Task: estimate the rev-vdW-DF2 result for the RhPt(101) surface in P4/nmm (slab thickness = 10.2 Å) (remark: doubtful).
Answer: density of states within about 0.2 eV of the Fermi level 1.758 states/eV per atom

Task: estimate the PBEsol+DMFT result for a neutral Ag vacancy in NbCo4Ag in F-43m (24-atom cell).
Answer: largest lasting moment of a d shell in the paramagnet 0.561 μB and largest instantaneous moment of a d shell 1.775 μB

Q: What does HISS give for the Cs2SnHgBr6(10-10) surface in R-3 (slab thickness = 9.2 Å) (remark: doubtful: the cells may differ in a second way, such as a distortion that only some of them made, so their differences needn't come from the stated change)?
A: The electron affinity is 3.3 eV.

Task: estimate the WC result for a (010) film of Y2CuTe (about 11 Å thick (on the ordered crystal's own axes)).
Answer: density of states within about 0.2 eV of the Fermi level 0.754 states/eV per atom

Q: What does hybrid DFT (HSE06) give for the (110) surface of CaMg5La4 in P4/mmm (11.1 Å film) (remark: doubtful)?
A: The density of states within about 0.2 eV of the Fermi level is 0.724 states/eV per atom.

Q: What does r2SCAN+D3(BJ) give for the CuSbSe(010) surface in Pnma (slab thickness = 8.2 Å)?
A: The work function is 4.9 eV.

Q: What does HISS+SOC give for a (100) film of Fr4OCl2 (about 14 Å thick (on the ordered crystal's own axes), with Cs for the outermost Fr)?
A: The ionization energy is 3.2 eV.

Q: What does HSE12s give for the rubidium hydrogen sulfide(11-20) surface in R3m (slab thickness = 15.5 Å)?
A: The calculated smallest direct gap is 3.946 eV.

Task: estimate the DFT-PBEsol result for the (11-20) surface of Sr2ScBiO6 in R-3 (11.6 Å film).
Answer: surface energy 1.1 J/m²

Task: estimate the hybrid DFT (HSE06) result for Y10Ga3As3 in P-62m.
Answer: formation energy -1.0 eV per atom

Task: estimate the r2SCAN+SOC result for C_{i} (q = 0) in Y4SiPTe2 in P2/m (supercell size: 32 atoms).
Answer: density of states within about 0.4 eV of the Fermi level 0.286 states/eV per atom

Q: What does SCAN+rVV10 give for V_{In} (q = 0) in YInSe3 in P3m1 (supercell size: 35 atoms)?
A: The calculated gap between filled and empty levels is 0.000 eV.

Task: estimate the hybrid DFT (HSE06) result for the Fe2Co3Ni2(100) surface in C2/m (slab thickness = 3.8 Å) (remark: doubtful).
Answer: work function 3.9 eV

Task: estimate the DFT-PBEsol result for Pt5CdP in P4/mmm.
Answer: density of states within about 0.4 eV of the Fermi level 0.450 states/eV per atom

Q: What does hybrid DFT (HSE06) give for Ni_{Nb} in rhombohedral potassium niobium oxide (25% Ni doping)?
A: The calculated widest gap near the Fermi level is 1.009 eV and the calculated gap between filled and empty levels is 0.000 eV.

Task: estimate the r2SCAN+SOC result for W_{Ta} (site 2 of 4) in Ta7Mo in P2/m (1-in-28 replacement).
Answer: substitution energy -0.1 eV

Q: What does DFT (r2SCAN) give for the (10-10) surface of CaMgIn in P-62m (20.7 Å film)?
A: The mean distance to the nearest neighbour is 3.074 Å, the distance between the film's outermost nuclei is 19.44 Å and the shortest distance between two atoms is 2.933 Å.

Task: estimate the DFT (r2SCAN) result for Be_{Co} in Co2ZrSi2 in I4/mmm (1-in-10 replacement).
Answer: density of states within about 0.4 eV of the Fermi level 0.500 states/eV per atom

Task: estimate the HSE03 result for the α-Zr2N2S(11-20) surface (slab thickness = 7.2 Å).
Answer: calculated band gap 1.6 eV
In the lab, Zr2N2S (P63/mmc) shows an optical gap of 2.9 eV (film, nanostructure, 99 nm, ellipsometry).

Q: What does DFT-PBEsol give for Ti_{Nb} in niobium disilicide in P3112 (1-in-9 replacement)?
A: The density of states within about 0.4 eV of the Fermi level is 0.322 states/eV per atom.

Q: What does DFT-PBEsol give for a (0001) slab of TaRu3 (film thickness ~9 Å)?
A: The work function is 4.7 eV.

Task: estimate the TASK result for Zn substituting for Mg (10-fold site) in Mg12Sc in I4/mmm (8.33% Zn).
Answer: density of states within about 0.4 eV of the Fermi level 0.360 states/eV per atom

Q: What does DFT (r2SCAN) give for La2Sc2HfZrPt4 in C222?
A: The density is 10.23 g/cm³, the mean distance to the nearest neighbour is 2.837 Å, the lattice constant a is 6.475 Å, the lattice constant b is 10.98 Å, the lattice constant c is 6.477 Å and the mean distance from Hf to its 4 nearest neighbours is 2.677 Å.

Task: estimate the hybrid DFT (HSE06) result for Sn4BiAsP in P21/m (remark: doubtful: it includes the strain energy of another functional's geometry).
Answer: energy of mixing from Sn4BiP2 and Sn4BiAs2 in the R-3m structure 0.024 meV/atom

Q: What does DFT-PBEsol give for Sr3Mg2As4 in C2/m?
A: The calculated band gap is 0.0 eV.

Task: estimate the DFT (r2SCAN) result for Li2FeAlO4 in Pmn21.
Answer: largest spin moment on one atom 4.029 μB

Q: What does MS-B86bl give for a neutral Al-on-Ge antisite (site 1 of 2) in Al2Ge2O7 in P21/m (44-atom cell, from the pure elements) (remark: doubtful: it includes the strain energy of another functional's geometry)?
A: The formation energy is -1.9 eV.

Q: What does DFT-PBEsol give for the (10-10) surface of Ba5Ca in P-62m (19.1 Å film) (remark: doubtful: the cells may differ in a second way, such as a distortion that only some of them made, so their differences needn't come from the stated change)?
A: The work function is 2.4 eV.

Task: estimate the MACE-MPA-0+D3(BJ) (machine-learned potential) result for In_{Sn} in MgCu2SnTe4 in I-42m (1-in-4 replacement).
Answer: substitution energy -0.1 eV

Task: estimate the DFT (LDA) result for Pt_{Au} in CoAuSn6 in R-3 (1-in-4 replacement).
Answer: density of states within about 0.4 eV of the Fermi level 0.581 states/eV per atom

Task: estimate the DFT (LDA) result for Hf2Nb2TaTi3C8 in P1.
Answer: density of states within about 0.4 eV of the Fermi level 0.274 states/eV per atom

Task: estimate the hybrid DFT (HSE06) result for the (110) surface of FePdNi4 in C2/m (6.4 Å film) (remark: doubtful: it includes the strain energy of another functional's geometry).
Answer: surface energy 1.8 J/m²